H2N–Si–Si–OCH3 dimers at −0.5% strain; GGA-PBE; combined strain and steric hindrance energy 0.16 eV per dimer; ionisation potential 3.71 eV
crystal of BP grown at anion share 0 and a temperature of 1100 °C, with silicon doping of 10^19.9 per cm³; HSE06 (33% exact exchange in cubic BN) defect energies in mass action; log10 of the free hole concentration p in cm⁻³ 19.55; log10 of the solubility limit in cm⁻³ 18.98; dopant chemical potential relative to saturation 0.394 eV
ZrIr$_{2}$ [No. 141]; r²SCAN; mean atomic volume 16.2 Å3/atom; vs experiment: ZrIr2 (Fd-3m): volume 16.61 Å³/atom (diffraction)
B2 thorium monotelluride; r²SCAN+rVV10, for its lowest face; surface formation energy per unit area 1.10 J/m²; Φ 2.62 eV
Cs$_{2}$PdF$_{4}$ [No. 139]; DD-r²SCANH with spin-orbit coupling; DD-r2SCANH minimum direct gap minus fundamental gap 0.00 eV
Ag on 2-plane MgS on InP(110); GGA-PBEsol; work of separation 1.15 J/m²; pinning parameter S 0.48
Sc$_{2}$In$_{4}$N [No. 38]; r²SCAN; net magnetization 0.00 μ_B/atom
Ni$_{3}$Al$_{2}$Ge [No. 63]; r²SCAN; E$_{form}$ -0.47 eV atom⁻¹
Gd$_{2}$BiO$_{4}$Cl [No. 99]; BEEF-vdW; mean atomic volume 18.0 Å3/atom
BeSiP$_{2}$ [No. 122]; r²SCAN+rVV10; mass density 2.48 g/cm3; formation energy ΔE$_{cp}$ relative to the most competing phases -153 meV atom⁻¹; cohesion energy 4.40 eV atom⁻¹
TiMoRu2P2 [P21/m]; r²SCAN (remark: the magnetic order is undecided); maximum on-site magnetic moment 0.45 μB; J$_{s}$ 0.06 T; absolute DOS spin polarization at E$_{F}$ 16 %; E(lowest non-FM order) − E(FM) 6 meV per magnetic atom
Mn$_{3}$Fe$_{6}$Ga$_{3}$Ge$_{2}$ [No. 38], (100) slab; RPBE; E$_{ad}$ of N using RPBE -1.49 eV; E$_{ad}$ of O using RPBE -1.10 eV; difference in energy of adsorption (N minus O) at the GGA-RPBE level -0.39 eV
Ni$_{3}$Al$_{2}$Si [No. 65]; r²SCAN; mean atomic volume 11.4 Å3/atom
GaSb grown in a hydrogen ambient (10^−1 bar, 700 °C, anion share 0.75) with Zn at a doping level of 10^19.56 cm⁻³ and given a post-growth anneal at 400 °C; VASP (PBEsol with hybrid band edges) (remark: in holes, at the solubility limit); log10 doping limit (cm⁻³) 20.41
TlBiMoO$_{6}$ [No. 42]; r²SCAN+U; E$_{form}$ -1.45 eV atom⁻¹
MgPd$_{2}$Ga [No. 225], (110) slab; r²SCAN; vacuum work function 4.38 eV
ordered Ga$_{0.8}$Al$_{0.2}$As [No. 82]; r²SCAN+rVV10; mass density 5.01 g/cm3; formation energy ΔE$_{cp}$ relative to the most competing phases 3 meV atom⁻¹; cohesion energy 3.59 eV atom⁻¹
Th$_{5}$Sn$_{3}$ [No. 140], (110) slab; GGA-PBE; surface energy γ 1.06 J/m²
La$_{2}$Sc$_{2}$Ru$_{3}$H$_{2}$ [No. 139], (001) slab; r²SCAN; surface energy γ 0.51 J/m²
Ca$_{2}$Ir [No. 225], (110) slab; GGA-PBE; vacuum work function 3.09 eV
Li$_{2}$TiF$_{6}$ (lithium hexafluorotitanate) [No. 162]; r²SCAN; net magnetization 0.00 μ_B/atom
RhBe [No. 221], (110) slab; r²SCAN; vacuum work function 4.89 eV
LiTh$_{2}$CCl$_{2}$ [No. 164]; r²SCAN; net magnetization 0.00 μ_B/atom
PtIn$_{3}$ [No. 64]; GGA-PBE; mean atomic volume 23.5 Å3/atom